Formula	Space group	Case	experimental value	Method	Remark	Result
SmHfZr4GeNbO16	P2	-	-	r2SCAN	-	volume 12 Å³ per atom
CsRb2Hf3Ge3TaO16	Cm, #8	-	-	r2SCANh	-	energy of formation -2.8 eV per atom
TlSbO2	C2/c, #15	-	-	r2SCAN	-	density 6.99 g/cm³; energy above competing phases 9 meV/atom; cohesive energy 3.77 eV/atom
niobium digermanide	Cmcm, #63	-	-	r2SCAN	-	volume 17 Å³ per atom
SrGaSn	P63mc, #186	-	SrGaSn (P63/mmc): volume = 27.91 Å³/atom (diffraction)	LDA	-	volume 27 Å³ per atom
ZnSb2	I4122, #98	-	-	r2SCAN+rVV10	-	free path beyond which half of the heat is carried at 300 K by the Boltzmann equation in r2SCAN 37.7 nm; share of the heat-carrying phonons' scattering that is by four-phonon collisions at 300 K by the Boltzmann equation in r2SCAN 11.6 %
(2-1-12)-oriented Hf6O surface	P-31c, #163	-	-	r2SCAN	-	work function 4.0 eV
LaBeSi	P63/mmc	(10-12) surface	-	r2SCAN	-	work function 3.2 eV
Tl2ReTcS4	P1, #1	-	-	G0W0 from r2SCAN (with r2SCAN's spin-orbit coupling added)	-	computed least direct gap by G0W0 with spin-orbit coupling 1.70 eV; computed excess of the least direct gap over the band gap by G0W0 with spin-orbit coupling 0.14 eV
(210)-oriented GeTe3 surface	P4/mmm, #123	-	-	r2SCAN+rVV10	perhaps lowered by a distortion	surface energy 0.3 J/m²
CsKSb	R-3m, #166	temperature: 300	-	Boltzmann equation in PET-MAD, on a structure that the potential relaxed and DFT didn't	-	mean width of the phonons, as a share of their frequency, at 300 K by the Boltzmann equation in a learned potential 8.04 %
Sr2CdSb2	Cmc21, #36	temperature: 600, bands: hse06, carriers: holes, doping: 19	-	AMSET without the carriers' screening of phonons (r2SCAN's bands fitted to HSE06's, with spin-orbit coupling)	-	Seebeck coefficient with 10¹⁹ holes per cm³ at 600 K by AMSET 330 μV/K; peak power factor with holes at 600 K by AMSET 9.6 μW/(cm K²); peak power factor with holes at 600 K by AMSET along the best axis 11.7 μW/(cm K²); ratio of the best axis's peak power factor with holes at 600 K by AMSET to the worst axis's at that doping 1.4; peak figure of merit with holes at 600 K for an assumed lattice 0.43
Al4GeO8	C2/m, #12	-	-	r2SCAN	-	shear modulus 109 GPa; Young's modulus 276 GPa
Pb3HfSn2O9	P-3, #147	-	-	HSE06	-	computed band gap 3.9 eV
SrTaN2	R-3m, #166	-	-	PBEsol	-	density 9.54 g/cm³; energy above competing phases 68 meV/atom; states at Fermi level 0.33 per eV per atom
Sr8Al4TaNb3O24	Pm-3m, #221	-	-	r2SCAN with the gap of HSE06, with independent particles	-	film's extinction coefficient k at 193 nm 1.30; film's refractive index n at 193 nm 2.11